compound, space group, observed, theory, volume [Å³/atom]
CaCu2SnP2, "P-3m1, No. 164", -, r²SCAN, 18.6
Cs2P2S6, "Immm, No. 71", -, r2SCAN+rVV10, 29.4
ZnAlBO4, "I-4, No. 82", -, HSE06, 10.1
KI3Br3, "P1, No. 1", -, r2SCAN+rVV10, 37.9
CaOsBeH6, "R3m, No. 160", -, PBE, 9.3
copper monochloride, "Pa-3, No. 205", CuCl (P63mc): volume 21.25 Å³/atom (diffraction), r2SCAN+rVV10, 16.9
LiLaSn2, "P21/m, No. 11", -, r²SCAN, 25.4
AuTlPb, "Fmmm, No. 69", -, r²SCAN, 26.1
BeHI, "Pna21, No. 33", -, r2SCAN+rVV10, 19.5
Pb2GeCl6, P21/c, -, r2SCAN+rVV10, 25.8
indium(II) sulfide, "R3m, No. 160", InS (Pnnm): volume 23.29 Å³/atom (diffraction), r²SCAN, 27.5
γ′-Fe3NiN, -, -, r²SCAN, 10.7
IrBrCl2, C2/m, -, r2SCAN+rVV10, 23.4
NaBaH3, "Pm-3m, No. 221", -, r²SCAN, 15.3
BaPd2P2, "I4/mmm, No. 139", -, r²SCAN, 21.1
rubidium calcium fluorocarbonate, "P-6m2, No. 187", "RbCa(CO3)F (P-62m): volume 15.51 Å³/atom (293 K, diffraction)", r²SCAN, 15.0
(Br2)(ICl)2, "P-1, No. 2", -, HSE06+D3, 34.4
LiReN2, P63/mmc, -, r²SCAN, 9.2
RbCu4Se3, "P4/mmm, No. 123", -, r²SCAN, 20.1
ZrNbTe2, "P-6m2, No. 187", -, r2SCAN+rVV10, 22.7
AgSn5As3P, "R3m, No. 160", -, r2SCAN+rVV10, 23.2
Tl3MoO4(HTeO3)·2H2O, "P1, No. 1", -, r2SCAN+rVV10, 14.8
YbAuBi, P63mc, YbAuBi (F-43m): volume 26.74 Å³/atom (diffraction), r2SCAN+rVV10, 25.3
HfTi2N2, "Cmmm, No. 65", -, r²SCAN, 12.3
Pb2SeBr2, "P-3m1, No. 164", -, r2SCAN+rVV10, 32.6
Y2Br3Cl3, "R3, No. 146", -, r2SCAN+rVV10, 32.2
AcPb2Bi, P4/mmm, -, r²SCAN, 32.6
Ca2ThS3, "P-3m1, No. 164", -, r²SCAN, 23.0
hafnium pentatelluride, "Cmcm, No. 63", volume 32.95 Å³/atom (diffraction), r2SCAN+rVV10, 33.6
Pt3Pb2Se2, "Cmcm, No. 63", -, r2SCAN+rVV10, 22.5
La2Ir3Al9, "Cmcm, No. 63", -, r²SCAN, 17.4
Hf3BN, R-3m, -, r²SCAN, 14.6